DFT results

1. Ti₂Si (space group P6₃/mmc, #194): HSE06 calculated band gap 0.0 eV
2. InCl (space group P6₃/mmc, #194): HSE06 calculated band gap 3.2 eV
3. RbKZrF₆ (space group P312, #149): HSE06 calculated band gap 9.1 eV
4. ordered Mg₀.₄Zn₀.₆S₀.₂Te₀.₈ (space group R3m, #160), +0.5% biaxial strain in the (11-20) plane: CAM-B3LYP calculated band gap 4.5 eV
5. CaMgS₂O₈ (space group P3̄m1, #164): HSE06 calculated band gap 7.8 eV
6. Zr₅Li (space group P4/mmm, #123): HSE06 calculated band gap 0.0 eV
7. MgGa₂Se₄ (space group P4̄2m, #111): PBEsol+D3(BJ) calculated band gap 1.3 eV [expt.: MgGa2Se4 (defect chalcopyrite-like, tetragonal, I-4): band gap 2.96 eV (powder, 300 K, UV-Vis-NIR diffuse reflectance)]
8. InAlN2 (space group R3m): HSE06 calculated band gap 1.9 eV [expt.: Al0.5In0.5N (alloy, wurtzite, P63mc): optical gap 2.56 eV (film, sputtered on sapphire, degenerate n-type 10^20-10^21 cm-3, Burstein-Moss shifted)]
9. IrPdGe (space group P6̄2m, #189): HSE06 calculated band gap 0.0 eV
10. Cs2CaMgAs2 (space group P-4m2): HSE06 calculated band gap 1.9 eV
11. Cu2ZnCl4 (space group P-42m): OFR2 calculated band gap 1.4 eV
12. Ag2TaAsO6 (space group P-1), on the lattice of Ag2VAsO6: HSE06 calculated band gap 3.2 eV
13. ordered Si₀.₅Ge₀.₅ (space group P3m1, #156), +4.5% biaxial strain in the (0001) plane: GFN1-xTB (tight binding) calculated band gap 0.1 eV [expt.: Si0.5Ge0.5 (alloy, amorphous): optical gap 1.43 eV (film, hydrogenated a-Si,Ge:H, about 50 at.% Ge, magnetron sputtered, Tauc plot)]
14. C₄Nb₅Mo₃ (space group Cm, #8): HSE06 calculated band gap 0.0 eV
15. TiZrPtS6 (space group P3m1): HSE06+D3(BJ) calculated band gap 0.6 eV
16. Na2PtS2 (space group Immm): HSE06 calculated band gap 1.8 eV
17. alpha-GeS, +0.8% uniaxial strain along [001]: HSE06 calculated band gap 1.7 eV [expt.: unstrained GeS (Pnma): band gap 1.6 eV]
18. Al₄BAs₃Sb₂ (space group Cm, #8), on the lattice of Ga4BAs3Sb2: GW (G₀W₀@HSE06) calculated band gap 1.5 eV
19. Na₂CdSTe (space group P3m1, #156), +2.25% shear strain between [1-100] and [0001]: DD-r²SCANH calculated band gap 2.8 eV
20. Zn₃Se₂Te (space group Imm2, #44), +3% biaxial strain in the (001) plane: HSE06 calculated band gap 2.0 eV
21. ordered TaGe₀.₅Si₁.₅ (space group P4mm, #99): r2SCAN calculated band gap 0.0 eV [expt.: TaGe0.5Si1.5 (alloy): band gap 0 eV (metallic, no gap)]
22. ZrNiCuAl (space group P6̄m2, #187): PBEsol+DMFT calculated band gap 0.0 eV
23. YAgOS (space group R-3m): r2SCAN calculated band gap 1.4 eV
24. double perovskite Ba₂LuSbO₆: r²SCAN0 calculated band gap 6.6 eV